DFT results

Calculations on Rb3K3Au2O2 in P-4m2 (+2.4% uniaxial strain along [110]) with PBE yield a volume of 33.2 Å³/atom.
With PBEsol, we obtain for Pd8Ta3Si in P-6m2 a volume of 15.2 Å³/atom.
With PET-OMAD-S (machine-learned potential), we obtain for CdMgTe2 in P3m1 a volume of 33.8 Å³/atom.
With MACE-MPA-0 (machine-learned potential), we obtain for PbGe3Te4 in Cmmm a volume of 29.2 Å³/atom.
Calculations on GaB3N2P2 in Amm2 (under 4.5 GPa) with PET-OMat-S (machine-learned potential) yield a volume of 10.3 Å³/atom.
With MACE-MPA-0 (machine-learned potential), we obtain for InAl3SbAs3 in Cm a volume of 26.2 Å³/atom.
With PBEsol, we obtain for Al4Cu2NiPt in Pmmm (-2% equibiaxial strain in (001)) a volume of 12.9 Å³/atom.
In experiments on AgZr2 (I4/mmm) at ambient pressure, the volume is 21.08 Å³/atom (diffraction). Calculations on AgZr2 in I4/mmm (under 1.5 GPa) with RPBE yield a volume of 21.6 Å³/atom.
When unstrained NiMn3N (Pm-3m) is measured, the volume is 11.74 Å³/atom (diffraction). With PET-OMat-S (machine-learned potential), we obtain for NiMn3N in P4/mmm (uniaxially strained by -1% along [110]) a volume of 11.1 Å³/atom.
With LDA, we obtain for NbTa2VC4 in Pmm2 (uniaxially strained by -1.5% along [100]) a volume of 10.2 Å³/atom.
Calculations on AlGaInScS6 in R3 (-0.5% equibiaxial strain in (11-20)) with PET-OMAD-S+D3(BJ) (machine-learned potential) yield a volume of 18.7 Å³/atom.
Calculations on InNiLa2Sb4 in P-4m2 with PET-OMat-S (machine-learned potential) yield a volume of 26.3 Å³/atom.